We ran r2SCAN-L on Li₂CaPbCl₆ (R3) ([0001] axis strained uniaxially by -3%) and found that its average electron effective mass is 1.16 m0. When L12 titanium trialuminide ((001) biaxial strain, ε = +0.75%) is calculated with DFT (PBEsol), the reflectance R at λ = 589 nm is 51.34 %, the n at 589 nm is 3.224, the optical constant k at λ = 589 nm is 2.943, the n at 193 nm is 0.680 and the optical constant k at λ = 193 nm is 3.029. When Nb₂CSe₂ (P-3m1) is calculated with DFT-LDA, the D(E) averaged from about 0.2 eV below to about 0.2 eV above EF is 0.216 states/eV per atom. We ran DFT (PBEsol) on Mn₄CoIr₇ (C2) (remark: not the ground state; doubtful) and found that its D(E) averaged from about 0.4 eV below to about 0.4 eV above EF is 1.089 states/eV per atom, its DOS spin polarization near EF is 7.37 % and its maximum atom-resolved spin moment is 1.668 Bohr magnetons. We ran PBEsol+DMFT on Rb₂ScRuO₆ (Fm-3m) (cell parameters taken from K₂ScRuO₆) and found that its maximum long-time d-shell magnetic moment in the paramagnetic phase is 0.354 Bohr magnetons, its largest instantaneous d-shell magnetic moment is 1.728 Bohr magnetons and its quasiparticle mass renormalisation is 1.181. We ran r2SCAN+D3(BJ) on C4H9N7 (P21/m) (at 6 GPa) (remark: doubtful) and found that its hole conductivity effective mass (directional harmonic mean) is 5.025 m0. We ran r2SCAN meta-GGA on K₃Na₂AuO₂Te (P-4m2) ((001) biaxial strain, ε = +2%) and found that its average volume per atom is 27.6 Å³ per atom. When Sn₂CdBi₂ (I4/mmm) is calculated with DFT (PBEsol) (remark: without LO-TO splitting), the highest phonon wavenumber at q = 0 (without LO–TO splitting) is 172 1/cm. When Pb2CuWO6 (C2/m) is calculated with HSE06 hybrid DFT, the maximum atom-resolved spin moment is 0.793 Bohr magnetons. When Li₆Pb₄TaNbN₈ (C2) is calculated with PET-MAD-S 1.6 (machine-learned potential), the average volume per atom is 15.3 Å³ per atom. When YAlCl6 (C2) is calculated with rev-vdW-DF2, the average volume per atom is 25.7 Å³ per atom. We ran HSE12s on YGa (Cmcm) ([100] axis strained uniaxially by +2%) and found that its D(E) averaged from about 0.2 eV below to about 0.2 eV above EF is 0.673 states/eV per atom, its mean Fermi velocity ⟨vF⟩ is 3.250 10⁵ m/s, its E_strain is 2.657 meV per atom and its applied uniaxial stress (σ > 0 for tension) is 1.782 GPa. When SrHg₂InBi (C2/m) ((010) biaxial strain, ε = +2%) is calculated with DFT (PBEsol), the average volume per atom is 28.7 Å³ per atom. We ran DFT (PBEsol) on NpCuPO (P4/nmm) (+2.4% uniaxial strain along [001]) and found that its magnetic moment is 0.76 μB/atom. When PtCuGaIn (F-43m) is calculated with MACE-MPA-0 (machine-learned potential), the second-order elastic constant C11 is 95.38 GPa, the second-order elastic constant C12 is 112.1 GPa and the second-order elastic constant C44 is -76.00 GPa. In experiments on unstrained Pd2Si (Fe2P type (C22), P-62m), c = 3.432 Å (Pd-rich limit). In experiments on unstrained Pd2Si (hexagonal, large cell, P-62m), the density is 9.46 g/cm³. We ran r2SCAN meta-GGA on Fe2P-type dipalladium silicide ((10-10) biaxial strain, ε = +2%) and found that its c-axis length is 3.571 Å, its mass density is 9.334 g/cm3, its nearest-neighbor distance averaged over all atoms is 2.448 Å, its minimum first-shell distance around Si is 2.389 Å, its largest Si–ligand distance in the first coordination shell is 2.794 Å and its perpendicular strain ε⊥ along the (10-10) normal is -2.648 %. We ran DFT (PBEsol) on BaYO6I (P312) and found that its mass density is 4.993 g/cm3, its nearest-neighbor distance averaged over all atoms is 2.026 Å, its lattice constant a is 5.612 Å, its c-axis length is 5.477 Å and its average Y-site bond length (6 nearest neighbors) is 2.250 Å. We ran DFT (PBEsol) on Ta₂Ru₂SiGe (Pm) and found that its average volume per atom is 14.9 Å³ per atom. When ScPt2Cd (P4/mmm) (at 5 GPa) is calculated with PET-OMAD-S (machine-learned potential), the average volume per atom is 16.4 Å³ per atom. When C12H12Br4CuN2 (P-1) (+1.6% biaxial strain in the (100) plane) is calculated with rVV10 (remark: doubtful: a missing or small moment may come from starting with too little spin, or none), the D(E) averaged from about 0.4 eV below to about 0.4 eV above EF is 0.088 states/eV per atom. When SrBi₂TiO₆ (R3) is calculated with BEEF-vdW (remark: doubtful: it includes the strain energy of another functional's geometry), the formation energy from the elements is -2.15 eV atom⁻¹. When InBr (Cmcm) is measured, the volume is 32.67 Å³/atom (diffraction). When indium monobromide (InBr) (Cmcm) is calculated with AM05, the average volume per atom is 31.6 Å³ per atom. We ran DFT (PBEsol) on W₃Sn (Pm-3n) and found that its average volume per atom is 16.5 Å³ per atom. When Sc₂Ti₂O₇ (Fd-3m) (at a pressure of 8 GPa) is calculated with HSE06 hybrid DFT, the lattice constant a is 9.674 Å, the mass density is 4.367 g/cm3, the nearest-neighbor distance averaged over all atoms is 1.960 Å, the minimum first-shell distance around Sc is 2.095 Å, the largest Sc–ligand distance in the first coordination shell is 2.321 Å and the volume change is -3.450 %.